Computed values

crystal & symmetry & system & method & remark & result & observed \\
\hline
(11-20)-oriented wurtzite AlSb surface & - & 6.5 Å thick film & DFT-PBEsol & - & E_vac − E_CBM 4.6 eV & AlSb (zincblende, F-43m): electron affinity 3.65 eV \\
AlGaP2 & #160 & neutral lithium in an interstitial position, 32 atoms/cell & DFT (r2SCAN) & - & maximum displacement of a host atom from its unrelaxed position 0.064 Å & - \\
VSe2 & #164 & two-dimensional structure, 3 monolayers & vdW-DF & - & near-Fermi-level density of states (DOS, window half-width ≈ 0.2 eV) 0.561 states/eV per atom; spin polarization near E_F -6.33 %; largest atomic spin magnetic moment 0.601 μ_B & - \\
SnPtS2Se2 & P2/m & - & rev-vdW-DF2 & - & E_form -0.5 eV/atom & - \\
TlCsP2S6 & #44 & - & DFT-PBEsol & - & unit cell dimension a 7.071 Å; unit cell dimension b 9.068 Å; length of lattice vector c 8.360 Å; density ρ 3.665 g/cm3; average nearest-neighbour interatomic distance 2.294 Å; minimum interatomic distance 1.983 Å & - \\
BiNbO4 & P2/c & (010) surface, 5.7 Å film & DFT-PBE & - & ionisation energy 7.2 eV & - \\
(1 0 0)-oriented Pb5Se3Te2 surface & #12 & 19.4 Å thick film & DFT-PBE & - & surface formation energy 0.3 J m⁻² & - \\
spinel Sn3N4 & #227 & neutral vacancy on the tin sublattice (4-fold site), 28 atoms/cell & DFT-PBE & doubtful: the moment doesn't fit the electron count, so bands are partly filled on this k-mesh & calculated largest energy gap near the Fermi level 0.345 eV; calculated gap between the highest occupied and lowest unoccupied levels 0.000 eV & undoped Sn3N4 (γ, spinel, Fd-3m): band gap 1.55 eV \\
NbTiSi4 & #22 & - & PET-MAD-S 1.6 (machine-learned potential) & without LO-TO splitting & maximum zone-center phonon frequency (no LO-TO splitting) 410 cm^-1 & - \\
CdO & #136 & neutral vacancy on the oxygen sublattice, 32 atoms/cell & DFT (r2SCAN) & - & average outward displacement of the defect's nearest neighbors -0.220 Å; maximum displacement of a host atom from its unrelaxed position 0.245 Å & - \\
SnSiO4 & P-421m & (100) surface, 9.1 Å film & PET-MAD-S 1.6 (machine-learned potential) & - & surface formation energy 1.1 J m⁻² & - \\
TaSe2 & - & two-dimensional structure & DFT-PBEsol & doubtful & near-Fermi-level density of states (DOS, window half-width ≈ 0.4 eV) 0.646 states/eV per atom & - \\
(0 0 1)-oriented monoclinic GaInO3 surface & #12 & 11.8 Å thick film & HSE06@PBE & - & ionisation energy 7.9 eV & - \\
(1 1 0)-oriented AlZnPdSc surface & #216 & 6.8 Å thick film & DFT-PBE & - & average nearest-neighbour interatomic distance 2.673 Å; distance between the top and bottom atomic planes of the slab 5.282 Å; minimum interatomic distance 2.639 Å & - \\
HgCdS2 & #160 & arsenic substitutional on sulfur (next to 3 Cd and 1 Hg), substitution level 1/14 & hybrid DFT (HSE06) & - & calculated largest energy gap near the Fermi level 0.563 eV; calculated gap between the highest occupied and lowest unoccupied levels 0.239 eV; total magnetic moment per cell 1 μ_B; largest atomic spin magnetic moment 0.174 μ_B & - \\
rhombohedral FeBiO3 & #161 & neutral vacancy on the oxygen sublattice, 30-atom host supercell, chemical potentials taken from the elemental phases & DFT-PBE & - & defect formation energy 3.2 eV & - \\
Te & Pm-3m & (111) surface, 10.9 Å film & DFT (r2SCAN) & doubtful: it includes the strain energy of another functional's geometry & surface formation energy 0.2 J m⁻² & - \\
SnHfZn2O6 & #146 & - & DFT-PBEsol & - & mean high-frequency relative permittivity 4.683; isotropically averaged refractive index n(λ → ∞) 2.164; birefringence Δn (n_e − n_o) -0.035 & - \\
2H-Ge & - & - & DFT-PBE & - & cell volume per atom 24 Å3/atom & Ge (Fd-3m): volume 22.64 Å³/atom (298 K, diffraction) \\
GaN & - & thin (110)-oriented layer, thickness ≈ 11 Å, Al substituted for the outermost Ga & MS2 & - & E_vac − E_CBM 3.7 eV & - \\
WNbSi4 & - & thin (100)-oriented layer, film thickness ca. 8 Å, Miller indices {001} referred to the underlying tetragonal lattice & DFT-PBEsol & - & work function Φ 4.3 eV & - \\
BiCdS2I & #12 & - & r²SCAN+rVV10 & - & calculated bandgap energy 1.9 eV & - \\
ZrS & - & (110) film, about 8 Å thick, with Te for the outermost S & DFT (LDA) & - & near-Fermi-level density of states (DOS, window half-width ≈ 0.2 eV) 0.872 states/eV per atom & - \\
Re4Sn4AsS15 & #156 & - & DFT (LDA) & - & near-Fermi-level density of states (DOS, window half-width ≈ 0.4 eV) 0.328 states/eV per atom & - \\